crystal	symmetry	case	experiment	functional	remark	average volume per atom [Å3/atom]
ZrMo3C2N2	P-3m1	ε_biax = +3% in the (11-20) plane	-	PBEsol	-	11.1
GdRu3Si2	P6/mmm	-	-	PBEsol	-	15.8
Zn2Ge3Cu3O8	P4mm	-	-	rev-vdW-DF2	-	13.8
HfZrTi2W8	P3m1	ε_biax = -1.2% in the (0001) plane	-	PET-MAD-S 1.6 (machine-learned potential)	-	17.5
Zr2NiAuIn	Cmmm	-	-	AM05	-	18.4
Bi2Se3	Pnma	ε_biax = -1% in the (100) plane	unstrained Bi2Se3 (Pnma): volume 28.11 Å³/atom (diffraction)	PBE+D3(BJ)	-	27.2
Co2PdPtNi2	P3m1	-0.8% uniaxial strain along [0001]	-	SevenNet-0 (machine-learned potential)	-	12.6
chalcopyrite CuInSe2	I-42d	uniaxial [001] strain of +1%	unstrained CuInSe2 (I-42d): volume 24.24 Å³/atom (diffraction)	PBE+D3(BJ)	-	24.8
SnO2	P42/nmc	-	SnO2 (P42/mnm): volume 11.97 Å³/atom (diffraction)	PBEsol	-	11.4
Cd2HgTe3	I-4m2	-	-	PET-OMat-S+D3(BJ) (machine-learned potential)	-	34.9
GdRu2Ge2	I4/mmm	-	-	PBEsol	-	17.5
rock salt ScN	Fm-3m	-	volume 10.94 Å³/atom (diffraction)	rSCAN	-	11.4
VFeGe	P-62m	-	-	PET-OMat-S (machine-learned potential)	-	13.2
FeIr3Ni2Si3	P3m1	-	-	PBEsol	-	13.5
monoclinic GaAlO3	C2/m	-	-	MACE-MPA-0 (machine-learned potential)	-	10.4
Ag2Se	P21/c	-	Ag2Se (P212121): volume 19.80 Å³/atom (diffraction)	PET-OMat-S (machine-learned potential)	-	21.8
HfZr3N4	P-3m1	P-3m1-ordered, unlike-pair fraction 12%	-	PBE	-	12.0
SbBAs2	P3m1	-	-	rev-vdW-DF2	-	22.5
Sr6CN2Te	P4/mmm	at 1.5 GPa	-	PET-OMAD-S (machine-learned potential)	-	24.3
skutterudite EuFe4Sb12	-	-	-	PBE+U	-	23.0
CrMnO4	P21/m	-	CrMnO4 (Cmcm): volume 12.84 Å³/atom (298 K, diffraction)	MACE-MPA-0 (machine-learned potential)	-	10.6
bcc Fe	Im-3m	-	volume 11.77 Å³/atom (300 K, diffraction)	PBE	-	11.5
SrFeNO2	P4/mmm	-	-	PBEsol	-	11.0
V3Ga	Cmmm	-	-	PBE	-	14.0
MoSSe	P-6m2	-0.5% uniaxial strain along [0001]	-	SevenNet-l3i5+D3(BJ) (machine-learned potential)	-	18.4
BaAl4	I4/mmm	-	-	PBEsol	-	23.0
WVSe4	P21/c	FM state	-	PBE	doubtful	20.2
YGa2N3	Cmcm	-	-	PBE	-	11.8
PbCdS2	Cm	-	-	PBEsol	-	22.6
rhombohedral BiAlO3	R3c	ε_biax = -0.75% in the (0001) plane	-	PBEsol	-	10.9
cubic CdTe	-	uniaxial [110] strain of -2.4%	unstrained CdTe (F-43m): volume 34.01 Å³/atom (diffraction)	bond-order (force field)	-	33.8
VSi2	I4/mmm	-	VSi2 (P6422): volume 12.82 Å³/atom (diffraction)	PBEsol	-	12.5